1. Zr2Co2SnTe in P-4m2: r2SCAN+rVV10 atomic volume 18.5 Å³ per atom
2. BiNbO4 in C2/c: HSE atomic volume 13.1 Å³ per atom; vs experiment: BiNbO4 (P-1): volume 13.55 Å³/atom (diffraction)
3. PrCu2Ga3 in P6/mmm: r²SCAN lowest principal value of ρ_e-ph at 300 K from the r2SCAN functional 17.09 μΩ-cm, resistivity anisotropy ρ_max/ρ_min (r2SCAN) 1.07, phonon contribution to the resistivity at 77 K (Ziman formula, r2SCAN meta-GGA) 3.42 μΩ-cm, temperature coefficient of the phonon-limited resistivity at 300 K in r2SCAN 0.350 % per K, Drude transport lifetime τ_tr at T = 300 K 10.9 fs, unscreened plasma frequency ω_p from the r²SCAN functional 5.00 eV
4. LiPtCu6 in Fm-3m: r²SCAN D_calc 9.97 g cm⁻³, ΔE vs. competing phases 36 meV/atom, energy of cohesion 3.95 eV/atom, density of states at the Fermi level 0.27 per eV per atom
5. Li4MoO5 in P-1: r2SCAN+U atomic volume 8.8 Å³ per atom; vs experiment: volume 8.91 Å³/atom (diffraction)
6. LiAlF4 in P2_1/c: HSE calculated bandgap energy 10.28 eV
7. Tl3AsTe3 in P2_13, temperature: 300: r2SCAN+rVV10 phonon thermal conductivity along the c axis at 300 K from r2SCAN Boltzmann transport calculations 0.23 W/(m K)
8. MgSb2S4(1 0 3) surface in Pnma: r2SCAN+rVV10 surface formation energy 0.43 J m⁻²